Crystal & Symmetry & System & experiment & Theory & Volume [Å³/atom] \\
\hline
Mg$_{2}$SiO$_{4}$ & P$\bar{3}$m1 & under uniaxial strain of +3.6% in the [11$\bar{2}$0] direction & unstrained Mg2SiO4 (Pnma): volume = 10.37 Å³/atom (295 K, diffraction) & rigid-ion Morse (force field) & 10.9 \\
fcc Au & - & under biaxial strain of -1.5% in the (111) plane & unstrained Au (Fm-3m): volume = 16.88 Å³/atom (293 K, diffraction) & PBEsol & 16.8 \\
LaPdCu$_{2}$ & R3m & - & - & BLYP & 20.9 \\
ZrFeRhGa & F-43m & -0.75% biaxial strain in the (001) plane & - & MACE-MPA-0 (machine-learned potential) & 15.0 \\